- ZrTiO4 (P2/c), (001)-oriented surface, slab thickness = 5.1 Å: DFT (LDA) ionization potential 5.95 eV
- Ga2AlN3 (P3m1), (11-20)-oriented surface, slab thickness = 6.4 Å: r²SCAN+rVV10 ionization potential 6.01 eV
- Ga2NAs (P3m1), (11-20)-oriented surface, slab thickness = 3.6 Å: DFT (PBEsol) ionization potential 5.32 eV
- zinc-blende GaN (F-43m), (110)-oriented surface, slab thickness = 4.8 Å: PBE+D3(BJ) ionization potential 5.52 eV [experiment: GaN (P63mc): ionisation energy = 7.5 eV (p-type; sum of electron affinity and band gap)]
- KSrCO3F (P-6m2), (11-20)-oriented surface, slab thickness = 7.8 Å: DFT (PBEsol) ionization potential 5.47 eV
- bronze-phase TiO2, (100)-oriented surface, slab thickness = 17.3 Å: DFT (LDA) ionization potential 7.80 eV [experiment: TiO2 (phase not stated): ionisation energy = 7.3 eV]
- α-cristobalite-like CO2 (P4_12_12), (100)-oriented surface, slab thickness = 9.9 Å: PBE0@PBE ionization potential 9.81 eV
- GeSi3 (P2/m), (100) surface, 6.4 Å film, hydrogen-capped: HSE06@PBE ionization potential 5.20 eV
- AlPO4 (P2_1), (001)-oriented surface, slab thickness = 9.0 Å: HSE06@PBE ionization potential 9.21 eV
- SiP, atomically thin sheet: PBE+D3(BJ) ionization potential 5.83 eV
- AlBN2, atomically thin sheet: DFT (LDA) ionization potential 5.51 eV
- CsGaS2-mC16 (C2/c), (001) surface, 11.0 Å film: PBE+D3 ionization potential 5.23 eV
- MgZnO2 (P3m1), (11-20)-oriented surface, slab thickness = 9.8 Å: HSE06@PBE ionization potential 7.24 eV
- InAlP2 (Pmc21), (010) surface, 13.8 Å film: HSE06@PBE (remark: doubtful: the step to a band edge, which was taken from another method's bands, may not hold here) ionization potential 5.78 eV
- Sr2HfZrO6 (P2_1/c), (001)-oriented surface, slab thickness = 8.8 Å: DFT (PBEsol) ionization potential 5.80 eV
- Bi2O2Se (I4/mmm), (101)-oriented surface, slab thickness = 11.1 Å: PBE+D3(BJ) ionization potential 4.59 eV [experiment: Bi2O2Se (I4/mmm): ionisation energy = 5.1 eV (n-type, valence band level)]
- ScGaN2 (P3m1), (11-20)-oriented surface, slab thickness = 10.1 Å: DFT (PBEsol) ionization potential 4.39 eV
- tetragonal InTe (I4/mcm), (101) surface, 8.3 Å film: DFT (PBE) ionization potential 4.47 eV
- w-BN (P6_3mc), (11-20)-oriented surface, slab thickness = 5.1 Å: DFT (PBEsol) ionization potential 6.62 eV
- ScBi2SbTe6 (Cm), atomically thin sheet, 1L: WC (remark: doubtful) ionization potential 4.85 eV
- CaMg2Sb2 (P-3m1), (0001)-oriented surface, slab thickness = 7.5 Å: DFT (PBE) ionization potential 3.74 eV
- wurtzite CdSe, (10-10)-oriented surface, slab thickness = 7.4 Å: rVV10 ionization potential 5.63 eV [experiment: CdSe (P63mc): ionisation energy = 6.62 eV (photoemission)]
- Cs2TiBrICl4 (I4mm), (100)-oriented surface, slab thickness = 14.8 Å: B3LYP ionization potential 6.89 eV
- Sb4S3Te3 (Cm), atomically thin sheet, number of layers: 2: r²SCAN+D3(BJ) (remark: doubtful) ionization potential 4.61 eV
- SrAlSnH (P3m1), (11-20)-oriented surface, slab thickness = 8.9 Å: DFT (PBEsol) ionization potential 3.90 eV
- NaAlSSe (R3m), (11-20)-oriented surface, slab thickness = 5.4 Å: DFT (LDA) ionization potential 4.76 eV
- Sc3In2N5 (Immm), (010)-oriented surface, slab thickness = 6.8 Å: DFT (r2SCAN) ionization potential 4.08 eV
- CdZnTe2 (P3m1), (11-20)-oriented surface, slab thickness = 11.0 Å: PBE0@PBE ionization potential 6.12 eV
- InSc2BN4 (Cm), (010)-oriented surface, slab thickness = 8.6 Å: DFT (PBEsol) (remark: doubtful: the cells may differ in a second way, such as a distortion that only some of them made, so their differences needn't come from the stated change) ionization potential 4.04 eV
- KO3Cl phase II (R3m), (11-20) surface, 17.1 Å film: DFT (PBEsol) ionization potential 6.39 eV
- orthorhombic GeS, atomically thin sheet, number of layers: 2: r²SCAN+rVV10 ionization potential 5.14 eV [experiment: GeS (orthorhombic layered, Pnma): ionisation energy = 5.74 eV (XPS)]
- NaCl-type BaTe, (110)-oriented surface, slab thickness = 7.5 Å: PBE+D3 ionization potential 3.01 eV [experiment: BaTe (cubic, Fm-3m): ionisation energy = 4.8 eV (298 K, photoelectric threshold)]